First-principles data

C6H8N10O10 [P-1] | rVV10 (remark: doubtful) | hole mass (harmonic mean over directions) 2.720 m_e
lanthanum palladium oxide (La4PdO7) [C2/m], -0.5% axial strain in the [001] direction | DFT (r2SCAN) | volume 15.4 Å³/atom; vs measured: unstrained La4PdO7 (C2/m): volume 15.51 Å³/atom (diffraction)
intermetallic TiNb11 [Cmmm] | DFT-PBEsol | volume 17.4 Å³/atom
RhSeSO8 [Cm], P = 8 GPa | SCAN+rVV10 | reflectance at 589 nm 13.69 % | refractive index at 589 nm 2.146 | extinction coefficient at 589 nm 0.219 | refractive index at 193 nm 1.635 | extinction coefficient at 193 nm 0.788
ordered Hf1.5Ti0.5Au3 [Amm2] | PET-OMat-S (machine-learned potential) | volume 18.7 Å³/atom
FeCo5Ga2 [I4/mmm] | rev-vdW-DF2 | computed band gap 0.00 eV
intermetallic CoNiAg14 [Cmmm] | DFT (r2SCAN) (remark: doubtful: it includes the strain energy of another functional's geometry) | energy of formation 0.13 eV/atom
Rb5RhTeO2 [P4/mmm] | DFT-PBEsol (remark: doubtful) | hole mass (harmonic mean over directions) 3.356 m_e
hafnium zirconium nickel antimonide (Hf3Zr3NiSb2) [P-62m] | r2SCAN+rVV10 | density of states within about 0.2 eV of the Fermi level 0.607 states/eV per atom
intermetallic AgCu2Bi4 [R-3m] | mBEEF | density of states within about 0.2 eV of the Fermi level 0.454 states/eV per atom
ordered Si0.5Sn0.5 [I-4], under biaxial strain of -1.6% in the (001) plane | DFT-PBEsol (remark: doubtful: the gap is so narrow that the bands may be inverted) | mean electron mass 0.25 m_e
intermetallic Y4Pt4GaSn [P4/mnc] | DFT (r2SCAN) | density 10.20 g/cm³ | mean distance to the nearest neighbour 2.859 Å | lattice constant a 7.677 Å | lattice constant c 7.318 Å
cesium mercury thallium chloride (CsHgTlCl6) [P312] | BLYP | energy of formation -1.11 eV/atom
scheelite-type RbReO4, under biaxial strain of +3% in the (100) plane | PET-MAD-S 1.6 (machine-learned potential) | volume 19.0 Å³/atom
intermetallic IrMn3Ag2 [Pm] | GAM (remark: doubtful: it includes the strain energy of another functional's geometry) | energy of formation 0.12 eV/atom
calcium lanthanum niobium oxide (Ca2LaNbO6) [P2_1/c], +1% axial strain in the [001] direction | DFT-PBEsol | energy relative to the unstrained cell 0.430 meV/atom | uniaxial stress, positive in tension 1.100 GPa
C3H9ClSi [P2_1/m], P = 1.5 GPa | BLYP+D3 (remark: doubtful) | hole mass (harmonic mean over directions) 1.814 m_e
potassium aluminum telluride (KAlTe2) [P4_2/m], under biaxial strain of -1.5% in the (001) plane | rVV10 | computed smallest direct gap 2.092 eV
calcium carbide (CaC2) [I4/mmm], under biaxial strain of +4.5% in the (001) plane | AM05 | volume 17.0 Å³/atom; vs measured: unstrained CaC2 (P-1): volume 16.32 Å³/atom (diffraction)
scandium cobalt arsenide (Sc2CoAs) [Amm2] | DFT (r2SCAN) | energy of formation -0.84 eV/atom
LiLuPdGe [F-43m] | MACE-MPA-0 (machine-learned potential) | energy of formation -0.73 eV/atom
LuScC3N6 [Cm] | PET-OMat-S (machine-learned potential) | lowest optical phonon at the zone centre (negative if imaginary) 111.2 cm⁻¹
intermetallic MgLaPd [P-62m] | optPBE-vdW | energy of formation -0.69 eV/atom
intermetallic Fe3CoPd4 [P4/mmm] | SevenNet-l3i5 (machine-learned potential) | volume 13.9 Å³/atom